## GaZnAu2La in F222
r2SCAN+SOC results
atomic volume: 20.9 Å3/atom

## Pd2ZrBaSb2 in P-3m1
r²SCAN results
atomic volume: 24.9 Å3/atom

## Sc2AsSe in R-3m
HSE06 results
atomic volume: 20.3 Å3/atom

## 2H-MoSSe in P63mc
LDA results
atomic volume: 18.2 Å3/atom

## CoTe2 in C2/m
r2SCAN+rVV10 results
atomic volume: 21.6 Å3/atom
experimental value: CoTe2 (Pnnm): volume = 21.60 Å³/atom (diffraction)

## Ge3Si2C3 in Fmm2
GGA-PBEsol results
atomic volume: 13.4 Å3/atom

## PbCdCs2O4 in P2/m
r²SCAN results
atomic volume: 18.2 Å3/atom

## K2SBr5Cl in I4mm
MS0 results
atomic volume: 30.5 Å3/atom

## AlB2-type TaB2
LDA results
atomic volume: 8.9 Å3/atom
experimental value: volume = 8.93 Å³/atom (diffraction)

## NiPt4Fe5 in Pmmm
PET-OMat-S (machine-learned potential) results
atomic volume: 12.9 Å3/atom

## CuAl8 in I4/mmm
GGA-PBEsol results
atomic volume: 15.5 Å3/atom

## Cu4HgP2 in C2/m
PET-OMAD-S (machine-learned potential) results
atomic volume: 16.9 Å3/atom

## ZrTeSe in Cm
MACE-MPA-0 (machine-learned potential) results
atomic volume: 24.8 Å3/atom

## La2Cu4GeSb3 in P-4m2
GGA-PBEsol results
atomic volume: 20.2 Å3/atom

## TiSiO4 in P-421m
HSE06 results
atomic volume: 9.0 Å3/atom

## YLuSc2InN5 in C2
HSE06 results
atomic volume: 12.7 Å3/atom

## FeIrB in Fdd2
r²SCAN results
atomic volume: 11.7 Å3/atom

## Hg3STe2 in Cm
GGA-PBEsol results
atomic volume: 31.4 Å3/atom

## CsCuO in I4/mmm
GGA-PBEsol results
atomic volume: 23.7 Å3/atom
experimental value: CsCuO (Ama2): volume = 25.60 Å³/atom (diffraction)

## Hf2S3 in C2/m
GGA-PBEsol results
atomic volume: 19.1 Å3/atom

## TiLa2N2Te2 in I4/mmm
GGA-PBEsol results
atomic volume: 20.4 Å3/atom

## Al2In3Sb5 in Imm2
r²SCAN results
atomic volume: 32.7 Å3/atom

## BaB6 in Pm-3m
r²SCAN results
atomic volume: 11.1 Å3/atom
experimental value: volume = 11.11 Å³/atom (diffraction)

## Rb3KThSe4 in P1
GGA-PBEsol results
atomic volume: 38.5 Å3/atom

## TaScCaBaO6 in F-43m
rSCAN results
atomic volume: 13.4 Å3/atom

## Hf2ScPt2Ag3 in Amm2
MACE-MPA-0 (machine-learned potential) results
atomic volume: 19.3 Å3/atom

## Ag2O3 in Fdd2
HSE06 results
atomic volume: 12.7 Å3/atom
experimental value: volume = 12.36 Å³/atom (diffraction)

## CuBiBaS3 in Cmcm
GGA-PBEsol results
atomic volume: 23.3 Å3/atom

## In2Cu2TeS3 in C2
HSE06 results
atomic volume: 23.5 Å3/atom

## Y2GeSb in Cmcm
r2SCAN+SOC results
atomic volume: 26.4 Å3/atom

## Al2NiTa in P4/mmm
SevenNet-l3i5 (machine-learned potential) results
atomic volume: 14.7 Å3/atom

## CoPt2 in I4/mmm
GGA-PBEsol results
atomic volume: 13.7 Å3/atom